First-principles data

Compound & Space group & System & Method & Remark & Result & observed \\
\hline
Mn$_2$RhCoGe$_2$ & #187 & - & PET-OMat-S (machine-learned potential) & - & wavenumber of the lowest-lying optical phonon at the Brillouin zone centre (negative if imaginary) 74.87 cm^-1 & - \\
LiCuFeF4 & P4122 & - & PBE+U & - & formation energy from the elements -2.3 eV/atom & - \\
Ca$_2$FeMoBi$_4$ & #115 & at 6 GPa & DFT (PBEsol) & - & net magnetization 0.3 μB per atom & - \\
Bi2SeTe2 & - & sheet & DFT (PBEsol) & - & calculated minimum direct energy gap 1.225 eV & - \\
NaAlTe$_2$ & #140 & +1.5% uniaxial strain along [100] & PBE+D4 & - & elastic strain energy 0.046 meV/atom; uniaxial stress (tension positive) 0.054 GPa & - \\
Ta$_4$FeTe$_4$Se$_4$ & #216 & - & DFT-LDA & not the ground state & calculated bandgap 0.0 eV & - \\
TiIrRu$_2$Si$_4$ & #6 & - & PW91 & - & V/N 14 Å³ per atom & - \\
Ge$_2$BiSb$_3$Te$_8$ & - & ultrathin sheet & r2SCAN meta-GGA & doubtful & valence band maximum below the vacuum level 4.7 eV & - \\
ordered Mg$_{0.5}$Zn$_{0.5}$O & #31 & - & DFT (PBE) & - & formation energy from the elements -2.1 eV/atom & - \\
skutterudite LaRu$_4$P$_{12}$ & - & -1% uniaxial strain along [001] & PET-MAD-S 1.6 (machine-learned potential) & - & elastic strain energy 1.232 meV/atom; uniaxial stress (tension positive) -2.570 GPa & - \\
Y2NiSi3 & P-6m2 & - & DFT (PBEsol) & - & density 4.938 g/cm³; mean nearest-neighbour distance 2.525 Å; lattice parameter a 3.969 Å; c-axis length 7.907 Å; average distance from the Y site to its 12 nearest neighbors 3.026 Å & - \\
Mg$_2$In$_3$As$_3$ & #99 & - & DFT (PBE) & doubtful & mean density of states in a window of roughly ±0.2 eV centred on E$_F$ 0.363 states/eV per atom & - \\
Tl$_2$SrGeI$_6$ & #123 & at 1.5 GPa & DFT (PBE) & - & V/N 44 Å³ per atom & - \\
Eu$_3$InO & #221 & - & DFT (PBE) & - & density 7.641 g/cm³; mean nearest-neighbour distance 2.725 Å; lattice parameter a 5.033 Å; average distance from the In site to its 12 nearest neighbors 3.559 Å & a = 5.128 Å (single crystal, single-crystal X-ray diffraction) \\
rock-salt scandium(III) nitride & - & +1.5% shear strain between [001] and [110] & PET-OMAD-S (machine-learned potential) & - & wavenumber of the lowest-lying optical phonon at the Brillouin zone centre (negative if imaginary) 338.5 cm^-1 & - \\
alpha-NaH2N & Fddd & - & PBEsol+D3(BJ) & - & calculated bandgap 1.9 eV & - \\
ordered Ge$_{0.5}$Si$_{0.5}$O$_2$ & #5 & +1.5% biaxial strain in the (001) plane, other dimensions held & HSE06@PBE & - & calculated bandgap 6.0 eV & - \\
SrHfC4 & C2/m & - & DFT (PBE) & - & V/N 14 Å³ per atom & - \\
HfTaNbC$_3$ & #156 & - & MACE-MPA-0 (machine-learned potential) & - & formation energy from the elements -0.8 eV/atom & - \\
Sn3Si & P-4m2 & +0.8% uniaxial strain along [110] & r2SCAN meta-GGA & - & mean ε$_{trans}$ -0.258 % & - \\
Na$_2$TaNbO$_6$ & #146 & +1.5% shear strain between [1-100] and [0001] & DFT (PBEsol) & - & mean nearest-neighbour distance 1.996 Å; shortest Ta–neighbor distance in the first coordination shell 1.913 Å; longest center-to-vertex distance in the Ta coordination polyhedron 2.096 Å & - \\
AlB$_5$N$_3$As$_3$ & #5 & - & PBE+D3(BJ) & - & V/N 16 Å³ per atom & - \\
Li$_4$SrSe$_2$I$_2$ & #123 & - & WC & - & V/N 28 Å³ per atom & - \\
ordered W$_{0.25}$Mo$_{0.75}$Te$_2$ & #6 & at 4 GPa & optB88-vdW & - & mean density of states in a window of roughly ±0.4 eV centred on E$_F$ 0.345 states/eV per atom & - \\
CsCl-type CoTi & - & - & DFT (PBE) & - & V/N 13 Å³ per atom & - \\
trigonal diyttrium dioxide sulfide & - & - & rSCAN & - & calculated bandgap 3.4 eV & band gap = 4.6 eV \\
WC-type tantalum monoarsenide & - & - & rSCAN & - & V/N 17 Å³ per atom & - \\
digallium trisulfide & #44 & at 2 GPa & SCAN & - & V/N 21 Å³ per atom & Ga2S3 (Cc) at ambient pressure: volume = 21.34 Å³/atom (294 K, diffraction) \\
NbO10PSb2 & Pm & - & DFT (PBEsol) & - & formation energy from the elements -1.7 eV/atom & - \\
CdSnSi$_2$O$_7$ & #5 & +1.5% biaxial strain in the (001) plane & PBE0@PBE & - & calculated bandgap 4.9 eV & - \\
dimagnesium silicate & #139 & - & DFT (PBE) & - & lattice parameter a 3.502 Å; c-axis length 10.73 Å; density 3.552 g/cm³; mean nearest-neighbour distance 1.823 Å; shortest Mg–neighbor distance in the first coordination shell 1.960 Å; longest center-to-vertex distance in the Mg coordination polyhedron 1.960 Å & Mg2SiO4 (olivine, Pnma): density = 3.22 g/cm³ \\
cadmium dolomite (MgCdC$_2$O$_6$) & - & +1.8% shear strain between [1-100] and [0001] & HSE06@PBE & - & calculated bandgap 5.3 eV & - \\